Simulation summary

Formula  Symmetry  System  measured  Functional  Result
monoclinic Sb$_2$SeTe$_2$  C2/m, monoclinic  -  Sb2SeTe2 (R-3m): volume = 30.32 Å³/atom (302 K, diffraction)  r2SCAN+D3(BJ)  volume 30.9 Å³ per atom
trigonal La$_2$Pd$_6$Sn(10-11) surface  P-3m1, trigonal  7.7 Å film  -  rev-vdW-DF2  work function 3.09 eV